Calculated properties

When L12 Pt3Ti is calculated with PBEsol+SOC, the computed band gap is 0.00 eV.
We ran HSE06@PBE on Br2CdCl4Cs2Sn (space group #139) and found that its computed smallest direct gap is 3.122 eV.
We ran r2SCAN+SOC on the yttrium ruthenium phosphide YRu2P2 (space group #139) (uniaxial strain ε = -2% along [001]) and found that its density of states within about 0.2 eV of the Fermi level is 0.344 states/eV per atom, its energy relative to the unstrained cell is 4.302 meV/atom and its uniaxial stress, positive in tension is -4.590 GPa.
We ran DFT-LDA on the palladium platinum cobalt oxide Pd2PtCo3O6 (space group #12) (at a pressure of 10 GPa) and found that its density of states within about 0.4 eV of the Fermi level is 0.284 states/eV per atom.
When Ga2Al2P3As (space group Amm2) (+2.4% uniaxial strain along [010]) is calculated with GGA-PBE, the volume is 21.8 Å³/atom.
When L10 NiCu (space group P4/mmm) is calculated with r²SCAN, the mean Fermi velocity is 3.114 10⁵ m/s.
We ran GGA-PBE on the Rh-Co compound RhCo3 (space group #187) and found that its density of states within about 0.4 eV of the Fermi level is 1.117 states/eV per atom and its largest spin moment on one atom is 1.689 μB.
When SnV2CGe2 (space group I-4m2) (on the lattice of SnSi2CGe2) is calculated with r²SCAN, the mean distance to the nearest neighbour is 2.247 Å and the mean distance from the V site to its 2 nearest neighbours is 1.936 Å.
We ran optB88-vdW on H2NNa (space group #138) and found that its mean electron mass is 0.38 m_e.
We ran r²SCAN on orthorhombic N2SiZn ((010) in-plane biaxial strain of +2.4%) and found that its longest distance from Si to its first shell of neighbours is 1.769 Å and its strain normal to the (010) plane is -1.506 %.
When the rhodium platinum oxide RhPtO4 (space group #65) (uniaxial strain ε = -0.75% along [010]) is calculated with DFT-LDA (remark: doubtful: the average over energy may be far from the value at the Fermi level itself, and can even change the other way), the density of states within about 0.2 eV of the Fermi level is 0.670 states/eV per atom.
When N2OTi2 (space group #36) is calculated with DFT-LDA, the volume is 15.8 Å³/atom.
We ran SevenNet-l3i5 (machine-learned potential) on the Pd-Sn compound PdSn4 (space group #68) and found that its volume is 24.8 Å³/atom. Experimentally, it has a volume of 23.55 Å³/atom (diffraction).
We ran PET-MAD-S 1.6 (machine-learned potential) on Hg6S5Se (space group P3m1) and found that its energy of formation is -0.23 eV/atom.
We ran GGA-PBE on MgN2Si (space group #160) ((0001) in-plane biaxial strain of +1.5%) and found that its volume is 11.3 Å³/atom.
We ran GGA-PBE on CsH2O4Sb (space group #4) (in the unit cell of CsH2PO4) and found that its mean distance to the nearest neighbour is 1.475 Å.
When the strontium hafnium tin oxide Sr3HfSn2O9 (space group #65) is calculated with r²SCAN, the mean electron mass is 0.32 m_e.
We ran DFT-LDA on the hafnium nitride HfN (space group #194) (P63/mmc starting geometry) and found that its density of states within about 0.2 eV of the Fermi level is 0.242 states/eV per atom and its mean Fermi velocity is 7.253 10⁵ m/s.
When the lead cadmium selenide Pb3Cd2Se5 (space group #12) ((001) in-plane biaxial strain of +1%) is calculated with r²SCAN, the lattice constant a is 13.33 Å, the lattice constant b is 6.126 Å, the lattice constant c is 9.360 Å, the density is 7.556 g/cm³, the mean distance to the nearest neighbour is 2.870 Å and the shortest distance from Cd to its first shell of neighbours is 2.776 Å.
We ran PET-OMat-S (machine-learned potential) on AgPb3 (space group I4/mmm) (+0.75% biaxial strain in the (100) plane) and found that its volume is 28.4 Å³/atom.
When MnPO3 (space group C2/m) is calculated with rev-vdW-DF2, the net moment is 0.00 μB/atom.
We ran PBE0@PBE on As3Ga5InP3 (space group #6) (uniaxial strain ε = +1% along [001]) and found that its computed band gap is 2.10 eV.
We ran r²SCAN on Mn2Pt3Ni3 (space group P4mm) and found that its density of states within about 0.2 eV of the Fermi level is 0.498 states/eV per atom, its spin polarisation near the Fermi level is -18.53 % and its largest spin moment on one atom is 3.812 μB.
We ran DFT-LDA on the tin sulfide SnS (space group #187) and found that its volume is 23.2 Å³/atom. Measurements on SnS (Pnma) find a volume of 24.54 Å³/atom (diffraction).
When AlCdClS2 (space group #10) is calculated with r²SCAN, the shortest distance from S to its first shell of neighbours is 2.308 Å and the longest distance from S to its first shell of neighbours is 2.525 Å.
When 2H-CuInO2 (space group #194) is calculated with PET-OMAD-S (machine-learned potential), the lowest optical phonon at the zone centre (negative if imaginary) is 29.55 cm⁻¹.
We ran r²SCAN on the manganese oxide Mn5O8 (space group #12) (remark: doubtful: it includes the strain energy of another functional's geometry) and found that its energy of formation is -2.06 eV/atom.
When ordered Cs1.5Rb0.5PtCl6 (space group #115) (shear strain of +4.5% between the [001] and [100] directions) is calculated with GGA-PBEsol (remark: doubtful), the mean electron mass is 0.99 m_e.
When the gadolinium platinum germanide GdPt2Ge (space group #62) is calculated with PBE+U, the volume is 18.9 Å³/atom.
We ran GGA-PBE on ordered Sc0.8In0.2N (space group #139) ((001) in-plane biaxial strain of -0.75%) and found that its lattice constant a is 3.194 Å, its lattice constant c is 23.02 Å, its density is 5.157 g/cm³, its mean distance to the nearest neighbour is 2.246 Å, its shortest distance from Sc to its first shell of neighbours is 2.227 Å and its longest distance from Sc to its first shell of neighbours is 2.358 Å.
We ran GGA-PBEsol on CuPt-ordered GaAlAs2 (space group R3m) and found that its volume is 22.8 Å³/atom.
We ran PBEsol+D3(BJ) on CIn2Te (space group #160) ((0001) in-plane biaxial strain of +2%) and found that its density of states within about 0.2 eV of the Fermi level is 0.017 states/eV per atom.